Computed values

ε-ditungsten carbide, neutral native carbon interstitial (C_i), 27-atom cell by DFT-PBE -> density of states within about 0.4 eV of the Fermi energy 0.565 states/eV per atom
cadmium chloride (CdCl2) [#166], ultrathin sheet, 4 layers by HSE06@PBE -> theoretical band-gap energy 4.87 eV [experimental value: bulk CdCl2 (R-3m): band gap = 6.4 eV (single crystal, near-normal-incidence reflectance)]
HfNF [P-1] by PET-MAD-S 1.6 (machine-learned potential) -> lowest zone-center optical phonon frequency (negative if imaginary) 108.7 cm^-1
Ta4CN2 [#139], oxygen replacing nitrogen (ON), 25% O by DFT-r2SCAN -> unit-cell edge length a 4.420 Å, c 8.641 Å, ⟨d⟩ from the doped site to its 6 NNs 2.273 Å, change in average atomic volume 0.447 %
silicon carbide (SiC) [#8], gallium replacing silicon (GaSi) (site 6 of 6), 1 in 12 by DFT-r2SCAN (remark: doubtful: the moment doesn't fit the electron count, so bands are partly filled on this k-mesh) -> total spin moment ms of the cell 0.541 μ_B, largest on-site spin moment 0.088 μ_B
Zr3CN [#148], neutral carbon-on-nitrogen antisite defect (CN), 30-atom cell by DFT-PBE -> density of states within about 0.4 eV of the Fermi energy 0.620 states/eV per atom
ordered GaSb0.25As0.75 [#215], neutral gallium-on-antimony antisite defect (GaSb), 32-atom cell, from the pure elements by DFT-PBEsol -> energy of formation 1.50 eV
chalcopyrite zinc tin antimonide(110) surface, 4.5 Å film by DFT-PBE -> avg. NN distance rNN 2.700 Å, vertical distance between the film's topmost and bottommost nuclei 3.031 Å, minimum nearest-neighbour distance 2.633 Å
FeB4 [Pnnm], (010) surface, 13.2 Å film by r2SCAN+rVV10 -> net magnetization 0.05 μB per atom
MoSSe [#164], neutral selenium-on-molybdenum antisite defect (SeMo), 24-atom cell, from the pure elements by DFT (LDA) (remark: doubtful: it includes the strain energy of another functional's geometry) -> energy of formation 5.45 eV
IrO2 [Pa-3], (001) surface, 7.3 Å film by DFT-r2SCAN -> specific surface energy 2.14 J m-2
beta-silicon nitride by PBE+D3(BJ) (remark: doubtful: it includes the strain energy of another functional's geometry) -> formation energy from the elements -1.22 eV per atom [experimental value: formation enthalpy = -828 kJ/mol (powder, 298.15 K, fluorine combustion calorimetry)]
Ge6SiC3 [#8] by PET-OMat-S (machine-learned potential) -> formation energy from the elements 0.42 eV per atom
Ti2NbN3(010) surface [#71], 8.6 Å film by RPBE -> density of states within about 0.2 eV of the Fermi energy 0.531 states/eV per atom
In3PbAl8 [P-3m1] by DFT (LDA) -> volume 19.6 Å³ per atom
ZrTa2C3 [#10] by DFT-r2SCAN -> density of states within about 0.4 eV of the Fermi energy 0.286 states/eV per atom